CdMgO$_{3}$Zn (P3m1), neutral Mg-site vacancy (V$_{Mg}$), periodic cell with 24 atoms by AM05 => calculated max. energy gap near E$_{F}$ 0.679 eV, calculated HOMO-LUMO gap 0.000 eV
GaN$_{8}$ScY$_{6}$ (C2/m) by r2SCAN => calculated max. energy gap near E$_{F}$ 0.753 eV, calculated HOMO-LUMO gap 0.753 eV
Al4Se3S (P3m1) by HSE06@PBE => calculated max. energy gap near E$_{F}$ 1.829 eV, calculated HOMO-LUMO gap 1.829 eV
Pb$_{3}$SnTe$_{4}$ (Pm$\bar{3}$m) by r2SCANh => calculated max. energy gap near E$_{F}$ 0.448 eV, calculated HOMO-LUMO gap 0.448 eV
GaP (C2/m), -1% biaxial strain in the (11$\bar{2}$0) plane by HSE06 => calculated max. energy gap near E$_{F}$ 1.389 eV, calculated HOMO-LUMO gap 1.389 eV; vs observed: unstrained GaP (F-43m): band gap = 2.26 eV (300 K)
As$_{3}$Be$_{4}$Ca$_{2}$P (P1), neutral P-site vacancy (V$_{P}$), periodic cell with 50 atoms by PBE+D3 => calculated max. energy gap near E$_{F}$ 0.961 eV, calculated HOMO-LUMO gap 0.000 eV
Ti3GeO8 (P2/m), neutral Ti vacancy (site 1 of 2), 48-atom cell by HSE06 => calculated max. energy gap near E$_{F}$ 2.072 eV, calculated HOMO-LUMO gap 0.061 eV, total magnetic moment per cell 4 μ_B, maximum local spin moment 0.750 μ_B
Al$_{2}$SeTe (P3m1), Sb-on-Te substitution (Sb$_{Te}$) (site 1 of 2), 1 out of 8 by r2SCAN+D3(BJ) => calculated max. energy gap near E$_{F}$ 0.889 eV, calculated HOMO-LUMO gap 0.000 eV
Al$_{4}$As$_{3}$Bi (P3m1) by HSE06 => calculated max. energy gap near E$_{F}$ 0.508 eV, calculated HOMO-LUMO gap 0.508 eV
C$_{5}$Si$_{3}$ (P$\bar{4}$3m), Ge-on-C substitution (Ge$_{C}$) (next to 1 C), 1 out of 40 by HSE06@PBE => calculated max. energy gap near E$_{F}$ 1.562 eV, calculated HOMO-LUMO gap 1.562 eV
orthorhombic tridymite (O$_{2}$Si) (C222$_{1}$) by HSE06@PBE => calculated max. energy gap near E$_{F}$ 7.348 eV, calculated HOMO-LUMO gap 7.348 eV; vs observed: O2Si (phase not stated): band gap = 8.95 eV
GeSi2 (P3m1), As substituting for Si (next to 3 Ge and 1 Si), 1 in 16 by B3LYP => calculated max. energy gap near E$_{F}$ 0.738 eV, calculated HOMO-LUMO gap 0.000 eV
CsKO (F-43m), neutral K-on-Cs antisite, 48-atom cell by HSE06 => calculated max. energy gap near E$_{F}$ 3.185 eV, calculated HOMO-LUMO gap 3.185 eV
wurtzite BP by HSEsol => calculated max. energy gap near E$_{F}$ 1.595 eV, calculated HOMO-LUMO gap 1.595 eV; vs observed: BP (F-43m): band gap = 2.1 eV
Ag$_{3}$Na$_{5}$O$_{4}$ (I4/mmm) by HSE06@PBE => calculated max. energy gap near E$_{F}$ 1.307 eV, calculated HOMO-LUMO gap 1.307 eV
BaI2 (P-62m), Se substituting for I (4-fold site), 16.7% Se by PBE => calculated max. energy gap near E$_{F}$ 1.918 eV, calculated HOMO-LUMO gap 0.450 eV
Bi$_{5}$SbSeTe$_{8}$ (P1), neutral Se-on-Te antisite (Se$_{Te}$) (site 6 of 8), periodic cell with 30 atoms by HSE06@PBE => calculated max. energy gap near E$_{F}$ 0.497 eV, calculated HOMO-LUMO gap 0.497 eV
ZnAl2O4 (I41/amd), Pb substituting for Al, 1 in 8 by HSE06 => calculated max. energy gap near E$_{F}$ 2.423 eV, calculated HOMO-LUMO gap 0.000 eV
Cd5S2Se2Te (I-4m2), neutral Cd vacancy (next to 4 S), 30-atom cell by r2SCAN => calculated max. energy gap near E$_{F}$ 1.352 eV, calculated HOMO-LUMO gap 0.000 eV
WSSe (P-6m2), Nb substituting for W (next to 6 S), 1 in 8 by PBE+D3(BJ) (remark: doubtful) => calculated max. energy gap near E$_{F}$ 0.728 eV; vs observed: WSSe (P3m1): optical gap = 1.9 eV (film, 1 layer, 0 K, photoluminescence)
B$_{2}$NP (Cm), O-on-N substitution (O$_{N}$) (site 2 of 3), 1 out of 6 by revPBE+D3(BJ) => calculated max. energy gap near E$_{F}$ 0.609 eV, calculated HOMO-LUMO gap 0.000 eV
monoclinic Ga$_{2}$O$_{3}$, neutral Ga-site vacancy (V$_{Ga}$) (6-fold site), periodic cell with 30 atoms by r2SCAN+rVV10 => calculated max. energy gap near E$_{F}$ 2.142 eV, calculated HOMO-LUMO gap 0.466 eV; vs observed: undoped Ga2O3 (C2/m): band gap = 4.8 eV
Cl$_{8}$Li$_{6}$V Suzuki phase by HSE06 (remark: doubtful) => calculated max. energy gap near E$_{F}$ 4.439 eV
GaInTe$_{2}$, 2D sheet by PBEsol => calculated max. energy gap near E$_{F}$ 1.359 eV, calculated HOMO-LUMO gap 1.359 eV
Tl3SbTe3 (R3m), Zn substituting for Tl, 8.33% Zn by PBE => calculated max. energy gap near E$_{F}$ 0.467 eV, calculated HOMO-LUMO gap 0.000 eV
Mo$_{4}$S$_{7}$Se (Cm) by GFN1-xTB (tight binding) (remark: doubtful: it relaxed to a cell whose proportions differ from the given one's by over 8%) => calculated max. energy gap near E$_{F}$ 0.898 eV, calculated HOMO-LUMO gap 0.898 eV
Be$_{3}$CdSSe$_{3}$ (R3m), Sb-on-S substitution (Sb$_{S}$), 1 out of 4 by r2SCANh => calculated max. energy gap near E$_{F}$ 1.732 eV, calculated HOMO-LUMO gap 0.943 eV, maximum local spin moment 0.271 μ_B
InN$_{5}$Sc$_{4}$ (R$\bar{3}$m), neutral In-on-Sc antisite (In$_{Sc}$) (site 2 of 2), periodic cell with 30 atoms by HSEsol => calculated max. energy gap near E$_{F}$ 1.627 eV, calculated HOMO-LUMO gap 1.627 eV
Se$_{3}$TeW$_{2}$ (P3m1), neutral Te-site vacancy (V$_{Te}$), periodic cell with 24 atoms by HSE06@PBE => calculated max. energy gap near E$_{F}$ 1.109 eV, calculated HOMO-LUMO gap 1.109 eV
S$_{2}$SeZn$_{3}$ (P3m1), neutral Zn-site vacancy (V$_{Zn}$) (site 2 of 6), periodic cell with 36 atoms by PBE+D3 (remark: doubtful: the moment doesn't fit the electron count, so bands are partly filled on this k-mesh) => calculated max. energy gap near E$_{F}$ 1.818 eV, calculated HOMO-LUMO gap 0.000 eV
GeO$_{8}$SiZr$_{2}$ (I$\bar{4}$), neutral O-site vacancy (V$_{O}$) (next to 1 Si), periodic cell with 24 atoms by PBE0@PBE => calculated max. energy gap near E$_{F}$ 4.153 eV, calculated HOMO-LUMO gap 4.153 eV
Al$_{2}$GaN$_{4}$Sc (Pm) by r2SCAN => calculated max. energy gap near E$_{F}$ 3.724 eV, calculated HOMO-LUMO gap 3.724 eV